[TM] TiBaAs2 [P63/mmc, No. 194], +2.4% biaxial strain in the (0001) plane: V/N = 24.6 Å3/atom
[GGA-PBEsol] SnZn2Pt2 [P-3m1, No. 164]: V/N = 17.5 Å3/atom
[r²SCAN] ordered In0.4Al0.6Sb0.8As0.2 [R3m, No. 160]: V/N = 30.3 Å3/atom
[HISS] Sr3Ga2Se6 [I4/mmm]: theoretical energy gap = 0.00 eV
[optB88-vdW] ScSb3STe5 [R3m, No. 160] (remark: doubtful: the gap is so narrow that the bands may be inverted): electron effective mass = 0.12 m0
[HSE] ordered Mg0.4Zn0.6O [I4/mmm, No. 139]: theoretical direct band gap = 4.511 eV [measured: Mg0.4Zn0.6O (alloy, wurtzite, P63mc): optical gap 4.35 eV (film, 298 K, approximate, excitonic absorption edge, barrier layers, optical transmittance)]
[GGA-PBEsol] Al2In5As5P2 [R3m, No. 160]: bulk elastic modulus = 63 GPa
[r²SCAN] hexagonal β-CuCNS: lattice parameter along the a axis = 3.789 angstrom, c lattice constant = 10.91 angstrom, mass density = 2.977 g/cm³, average distance from each atom to its closest neighbor = 1.469 angstrom, shortest Cu–neighbor distance in the first coordination shell = 1.884 angstrom, distance from Cu to its farthest first-shell neighbor = 1.884 angstrom [measured: a = 3.85, c = 10.938 Å; CuCNS (phase not stated): density 2.85 g/cm³ (described as amorphous powder)]
[r²SCAN] Ru5CoTa2 [I4/mmm, No. 139], at 3 GPa: lattice parameter along the a axis = 5.409 angstrom, c lattice constant = 7.632 angstrom, mass density = 13.77 g/cm³, average distance from each atom to its closest neighbor = 2.702 angstrom, shortest Ru–neighbor distance in the first coordination shell = 2.702 angstrom, distance from Ru to its farthest first-shell neighbor = 2.705 angstrom
[GGA-PBEsol] Al2WTa [Pm, No. 6]: Poisson's ratio (Hill) = 0.305, longitudinal sound speed in the polycrystalline material = 5.129 km s⁻¹, transverse elastic wave velocity in the polycrystal = 2.718 km s⁻¹, Debye temperature (elastic) = 361.3 K
[GGA-PBEsol] HfBa2S4 [I4/mmm, No. 139]: bulk elastic modulus = 64 GPa
[vdW-DF3-opt1] PdO2 (palladium(IV) oxide) [P-3m1, No. 164]: lowest zone-centre optic mode frequency (negative when imaginary) = 491.8 cm⁻¹
[PET-OMat-S (machine-learned potential)] Ni2B [P63/mmc]: elastic stiffness constant C44 = 72.33 GPa, Poisson's ratio (Hill) = 0.378, longitudinal sound speed in the polycrystalline material = 5.900 km s⁻¹, transverse elastic wave velocity in the polycrystal = 2.617 km s⁻¹, Debye temperature (elastic) = 417.9 K
[GAM] NiRh2V [P4/mmm, No. 123], on the lattice of TiRh2Ni: lowest zone-centre optic mode frequency (negative when imaginary) = 154.2 cm⁻¹
[r²SCAN] Bi2Ag3K3 [R-3m, No. 166]: static ε_r = 14.0
[optPBE-vdW] ringwoodite (dimagnesium silicate), -3.6% biaxial strain in the (001) plane: theoretical energy gap = 5.35 eV [measured: unstrained Mg2SiO4 (forsterite, Pnma): band gap 8.7 eV (300 K, normal-incidence specular reflectance)]